DFT results

Task: estimate the GGA-PBE result for Ni2Si [I4/mmm] (remark: without LO-TO splitting).
Answer: highest-frequency Γ mode without LO–TO splitting 398 1/cm

Task: estimate the MACE-MPA-0 (machine-learned potential) result for monoclinic Cd$_{2}$HgS$_{2}$Se [Cm, #8] (remark: without LO-TO splitting).
Answer: highest-frequency Γ mode without LO–TO splitting 254 1/cm

Q: What does PET-OMat-S (machine-learned potential) give for monoclinic Ge$_{4}$S$_{5}$Se$_{2}$Te [Cm, #8] (remark: without LO-TO splitting)?
A: The highest-frequency Γ mode without LO–TO splitting is 318 1/cm.

Q: What does GGA-PBEsol give for tetragonal HfZr$_{3}$O$_{8}$ [I$\bar{4}$2m, #121] (at 3 GPa) (remark: without LO-TO splitting)?
A: The highest-frequency Γ mode without LO–TO splitting is 697 1/cm.

Q: What does PET-MAD-S 1.6 (machine-learned potential) give for rhombohedral HfZrC$_{2}$ [R$\bar{3}$m, #166] (remark: without LO-TO splitting)?
A: The highest-frequency Γ mode without LO–TO splitting is 667 1/cm.

Q: What does Stillinger-Weber (force field) give for an isolated sheet of MoTe$_{2}$ (both in-plane lattice constants changed by +1.2%) (remark: without LO-TO splitting)?
A: The highest-frequency Γ mode without LO–TO splitting is 332 1/cm.

Q: What does PET-OMat-S (machine-learned potential) give for hexagonal SiGe [P6$_{3}$mc, #186] (remark: without LO-TO splitting)?
A: The highest-frequency Γ mode without LO–TO splitting is 471 1/cm.
In the lab, Si0.5Ge0.5 (diamond-type random alloy, Fd-3m) shows a highest zone-centre phonon of 490 cm⁻¹ (film, 300 K, Raman scattering).

Task: estimate the GGA-PBE result for yavapaiite-type BaSnP$_{2}$O$_{8}$ (uniaxial strain ε = -4.5% along [010]) (remark: without LO-TO splitting).
Answer: highest-frequency Γ mode without LO–TO splitting 1140 1/cm

Task: estimate the GGA-PBEsol result for zinc-blende GaN [F-43m] (-2.4% biaxial strain in the (001) plane) (remark: without LO-TO splitting).
Answer: highest-frequency Γ mode without LO–TO splitting 563 1/cm
When unstrained GaN (F-43m) is measured, the highest zone-centre phonon is 552 cm⁻¹.

Q: What does AM05 give for cubic PtLiSi [F$\bar{4}$3m, #216] (under biaxial strain of +2% in the (001) plane) (remark: without LO-TO splitting)?
A: The highest-frequency Γ mode without LO–TO splitting is 453 1/cm.

Q: What does PET-OMat-S (machine-learned potential) give for monoclinic CoPt$_{2}$NiGe$_{4}$ [Pm, #6] (remark: without LO-TO splitting)?
A: The highest-frequency Γ mode without LO–TO splitting is 270 1/cm.

Task: estimate the SevenNet-0 (machine-learned potential) result for rhombohedral GaLuO$_{3}$ [R$\bar{3}$, #148] (remark: without LO-TO splitting).
Answer: highest-frequency Γ mode without LO–TO splitting 626 1/cm

Q: What does r²SCAN give for Cs2SnI6 [Fm-3m] (-1% biaxial strain in the (001) plane) (remark: without LO-TO splitting)?
A: The highest-frequency Γ mode without LO–TO splitting is 160 1/cm.

Task: estimate the PBE+D3 result for monoclinic Ga$_{2}$S$_{3}$ [Cc, #9] (remark: without LO-TO splitting).
Answer: highest-frequency Γ mode without LO–TO splitting 389 1/cm
In the lab, Ga2S3 (Cc) shows a highest zone-centre phonon of 411 cm⁻¹ (powder, infrared spectroscopy).

Task: estimate the Stillinger-Weber (force field) result for cubic CdHg$_{3}$Se$_{4}$ [P$\bar{4}$3m, #215] (under biaxial strain of -0.5% in the (001) plane) (remark: without LO-TO splitting).
Answer: highest-frequency Γ mode without LO–TO splitting 234 1/cm

Task: estimate the MACE-MPA-0 (machine-learned potential) result for orthorhombic NbTi$_{3}$O$_{8}$ [Pmm2, #25] (remark: without LO-TO splitting).
Answer: highest-frequency Γ mode without LO–TO splitting 799 1/cm

Task: estimate the CHGNet 0.3.0 (machine-learned potential) result for rhombohedral InCu$_{3}$O$_{2}$ [R$\bar{3}$m, #166] (ε$_{biax}$ = +3.6% in the (0001) plane, all other strains zero) (remark: without LO-TO splitting).
Answer: highest-frequency Γ mode without LO–TO splitting 497 1/cm

Task: estimate the PET-OMat-S (machine-learned potential) result for FeB-type TiSi [Pnma, #62] (uniaxial strain ε = +1% along [001]) (remark: without LO-TO splitting).
Answer: highest-frequency Γ mode without LO–TO splitting 438 1/cm

Q: What does SevenNet-0 (machine-learned potential) give for trigonal HfNb$_{2}$CN$_{2}$ [P3m1, #156] (remark: without LO-TO splitting)?
A: The highest-frequency Γ mode without LO–TO splitting is 542 1/cm.

Q: What does GGA-PBE give for 4H-SiC [P63mc] (+3% biaxial strain in the (0001) plane) (remark: without LO-TO splitting)?
A: The highest-frequency Γ mode without LO–TO splitting is 869 1/cm.
In the lab, unstrained SiC (3-layer polytype, F-43m) shows a highest zone-centre phonon of 795 cm⁻¹ (Raman).

Task: estimate the DFT-LDA result for tetragonal CdIn$_{2}$Te$_{4}$ [I$\bar{4}$, #82] (cell parameters taken from CdGa$_{2}$Te$_{4}$) (remark: without LO-TO splitting).
Answer: highest-frequency Γ mode without LO–TO splitting 197 1/cm
In experiments on unstrained CdIn2Te4 (I-42m), the highest zone-centre phonon is 169 cm⁻¹ (infrared reflectivity).

Q: What does PBE+D3 give for fluorite-type AuGa$_{2}$ (remark: without LO-TO splitting)?
A: The highest-frequency Γ mode without LO–TO splitting is 153 1/cm.

Task: estimate the GGA-PBEsol result for monoclinic MgC$_{2}$ [C2/c, #15] (remark: without LO-TO splitting).
Answer: highest-frequency Γ mode without LO–TO splitting 1901 1/cm

Q: What does MACE-MPA-0 (machine-learned potential) give for rhombohedral SrSc$_{2}$ZrO$_{6}$ [R32, #155] (remark: without LO-TO splitting)?
A: The highest-frequency Γ mode without LO–TO splitting is 705 1/cm.